Calculated properties

[HSE] SnY2CaS6 [P-6m2]: calculated energy band gap = 0.59 eV
[GGA-PBE] Li2BiSbO6 [P4/m], at 6 GPa: unit-cell parameter a = 5.447 angstrom, c-axis lattice parameter = 4.007 angstrom, ρ = 6.154 g/cm³, mean NN distance = 2.064 angstrom, shortest Li nearest-neighbour distance = 2.361 angstrom, largest Li–ligand distance in the first coordination shell = 2.361 angstrom
[GGA-PBE] Hf2ZrC3 [Cmcm], -2.4% biaxial strain in the (001) plane: strain component in the direction normal to (001) = 0.998 %
[GGA-PBEsol] Zn2SSe [I-42m]: ρ = 4.832 g/cm³, mean NN distance = 2.356 angstrom, unit-cell parameter a = 5.500 angstrom, c-axis lattice parameter = 21.97 angstrom
[MS2] hexagonal close-packed Li: V/N = 20.0 Å3/atom; vs measured: volume 21.34 Å³/atom (78 K, diffraction)
[r2SCAN+rVV10] HS [F-43m]: enthalpy of formation = 0.84 eV per atom
[DFT-LDA] Sn2GeSi [Pmm2]: bulk modulus B = 59 GPa
[CHGNet 0.3.0 (machine-learned potential)] PtPd [P4/mmm], same cell size and shape as NiPt: lowest ω_opt(Γ) (< 0 if imaginary) = 175.4 cm⁻¹
[GGA-PBEsol] GeSi2N4 [Pm], (100) biaxial strain, ε = -3%: electron effective mass = 0.44 m_0
[GGA-PBE] In2CdMg2SiO8 [Cm], (001) biaxial strain, ε = -1.6%: strain energy = 4.166 meV/atom, avg. in-plane stress (+ = tension) = -3.297 GPa
[PBEsol+D3] beta-GaSe: V/N = 23.8 Å3/atom; vs measured: volume 24.13 Å³/atom (diffraction)
[GGA-PBEsol] MoW3Si8 [P2/m], +2.4% strain applied along the [001] axis: density of states within about 0.4 eV of the Fermi energy = 0.132 states/eV per atom, strain energy = 10.60 meV/atom, σ_uniaxial (tensile > 0) = 10.33 GPa
[MACE-MPA-0 (machine-learned potential)] Sc5PtSb3 [P63/mcm]: lowest ω_opt(Γ) (< 0 if imaginary) = 40.88 cm⁻¹
[SevenNet-0 (machine-learned potential)] TiZr2HfO8 [Cm], ε = -3.6% along [100], all other strain components zero: strain energy = 11.37 meV/atom, σ_uniaxial (tensile > 0) = -7.209 GPa
[GGA-PBEsol] AlGaIn2S5O [Cm]: V/N = 18.9 Å3/atom
[HSE06@PBE] orthorhombic Ca2Si, -3% strain applied along the [010] axis: calculated energy band gap = 0.90 eV; vs measured: unstrained Ca2Si (Pnma): band gap 0.9 eV (298 K, from conductivity slope or optical absorption edge, not stated which)
[r2SCAN+rVV10] TiSSe [P3m1]: density of states within about 0.2 eV of the Fermi energy = 0.213 states/eV per atom
[r2SCAN+rVV10] AlGa4As5 [R3m] (remark: doubtful: it includes the strain energy of another functional's geometry): enthalpy of formation = -0.46 eV per atom
[SevenNet-l3i5 (machine-learned potential)] VTaTi2C4 [C2/m]: bulk modulus B = 270 GPa
[HSE06@PBE] AlGa3N4 [Pm], [010], [001] shear strain component = +3%: calculated smallest direct gap = 3.656 eV; vs measured: AlGa3N4 (alloy, P63mc): band gap 3.95 eV (film, 106 nm, 300 K, spectroscopic ellipsometry)
[GGA-PBEsol] Ge2CO6 [C222]: calculated energy band gap = 3.45 eV
[GGA-PBEsol] Ga3N2P [P3m1]: V/N = 14.0 Å3/atom
[r²SCAN] AlGaIn2O6 [P-6m2]: hole effective mass (harmonic mean over directions) = 1.998 m_0
[PET-OMat-S (machine-learned potential)] Al2La2I [P6_3/mmc]: V/N = 29.7 Å3/atom; vs measured: volume 29.14 Å³/atom (diffraction)
[GGA-PBE] Na2MnFeF6 [C2/m] (remark: not the ground state): VRH shear modulus G = 19.02 GPa, Young's modulus (Voigt–Reuss–Hill average) = 51.04 GPa, maximum atom-resolved spin moment = 4.203 μB, isotropic Poisson ratio (VRH) = 0.342, polycrystalline P-wave velocity = 4.714 km s⁻¹, shear sound speed (polycrystalline) = 2.311 km s⁻¹
[PET-MAD-S 1.6 (machine-learned potential)] SnGeBi2Te5 [Cm]: enthalpy of formation = -0.18 eV per atom
[GGA-PBE] GeZrO4 [P-4m2] (remark: doubtful): hole effective mass (harmonic mean over directions) = 1.557 m_0
[GGA-PBE] Al3BN4 [P-43m], (001) biaxial strain, ε = +3.6%: calculated smallest direct gap = 2.970 eV
[PBE+D3(BJ)] SnPt3SSe7 [Pm]: enthalpy of formation = -0.38 eV per atom
[PBE+U] GaCoRbF6 [Imma]: net magnetic moment μ = 0.00 Bohr magnetons per atom
[GW (G₀W₀@PBE)] Ga2AlLaO6 [R3]: calculated energy band gap = 4.79 eV
[GGA-PBEsol] Sn2CoMn [Fm-3m], (111) biaxial strain, ε = -1.6% (remark: not the ground state): net magnetic moment μ = 0.77 Bohr magnetons per atom